crystal, space group, case, method, remark, result, expt.
YInGa6N8, "C2/m, no. 12", -, GFN1-xTB (tight binding), -, V/N 11 Å³ per atom, -
InGaPAs, "Cm, no. 8", -, PBEsol, -, computed Eg 0.3 eV, -
rock-salt RbCl, Fm-3m, -, PBE, without LO-TO splitting, maximum zone-center phonon frequency (no LO-TO splitting) 102 cm⁻¹, "RbCl (Fm-3m): highest zone-centre phonon 118 cm⁻¹ (film, far-infrared transmission)"
TiVCN, "P4/mmm, no. 123", -, PBEsol, -, lowest zone-centre optic mode frequency (negative when imaginary) 258.5 cm⁻¹, -
Sr2Bi2O4BrCl, "Amm2, no. 38", "-2.25% biaxial strain in the (001) plane, other dimensions held", PBEsol, -, hole eff. mass (directional harmonic avg.) 2.529 m0, -
FeCo3, "Pmm2, no. 25", -, rev-vdW-DF2, -, total magnetic moment per atom 1.8 μB/atom, -
spinel CoRh2O4, -, at 6 GPa, PET-OMat-S+D3(BJ) (machine-learned potential), -, V/N 11 Å³ per atom, -
MgSiAs2, P3m1, -, r2SCAN, -, unit-cell parameter a 4.033 Å; c-axis length 6.809 Å; crystallographic density Dx 3.501 g/cc; average nearest-neighbor distance ⟨dNN⟩ 2.375 Å, -